DFT results

ZrOTe (P4/nmm) by SOGGA11-X → computed E_gap 2.99 eV
NiPtAu8 (P4/m) by PBEsol → computed E_gap 0.00 eV
D019 Fe3Ga, +0.8% isotropic strain within the (10-10) plane by r²SCAN → computed E_gap 0.00 eV
AgAl5 (Pmmm) by HSE06 → computed E_gap 0.00 eV
ordered Cs0.5Rb0.5Te (Pmc2_1) by HSE06 → computed E_gap 1.76 eV
niobium monocarbide (Amm2) by optB86b-vdW → computed E_gap 0.00 eV; vs experiment: NbC (Fm-3m): band gap = 0 eV (a metal, no gap)
Lu2CrO6 (I-42m) by B1WC → computed E_gap 3.64 eV
Ba2IrO4 (I4/mmm), +2.4% shear, axes [100] and [001] by HSE06 → computed E_gap 0.00 eV; vs experiment: Ba2IrO4 (I4/mmm): band gap = 0.11 eV (film, 295 K, optical absorption edge)
TaPd (P4/nmm), (001)-plane biaxial strain: +3%, cell clamped out of plane by HISS → computed E_gap 0.00 eV
AuIn3As2Te2 (P-4m2), cell parameters taken from AgIn3As2Te2 by HSE12 → computed E_gap 0.20 eV
Sr2TiSnO6 (I4/m) by MS-B86bl → computed E_gap 3.19 eV
Mg3MoP4 (Pmn2_1) by mBJ → computed E_gap 0.96 eV
BiPO2F6 (P-1), cell parameters taken from SbPO2F6 by LDA → computed E_gap 2.58 eV
CsTlSnF6 (P312) by r²SCAN (remark: doubtful: two programs disagree under PBEsol) → computed E_gap 5.29 eV
RbNiSbF6 (P3) by PBEsol+DMFT → computed E_gap 6.55 eV
Ni5AuSn6 (R-3), -2.25% biaxial strain in the (0001) plane by vdW-DF-cx → computed E_gap 0.00 eV
Ti3Pt2NiGa3 (P-62m) by r²SCAN → computed E_gap 0.00 eV
Hf3S2Se3Te (P3m1), -2.4% isotropic strain within the (0001) plane by HSE06+D3(BJ) → computed E_gap 0.00 eV
InAl3BAs5 (R3m) by PBE0 → computed E_gap 0.89 eV
Cu2CdGeS2Se2 (C2) by HISS+SOC → computed E_gap 1.82 eV
LaBi4AgS8 (R3m), cell parameters taken from LaIn4AgS8 by LC-ωPBE → computed E_gap 5.77 eV
half-Heusler TiRhBi by r²SCAN → computed E_gap 0.92 eV
Ru2ZrGe (P4/mmm) by r²SCAN → computed E_gap 0.00 eV
Li2LaBiSe4 (P2/m) by HSE06 → computed E_gap 1.97 eV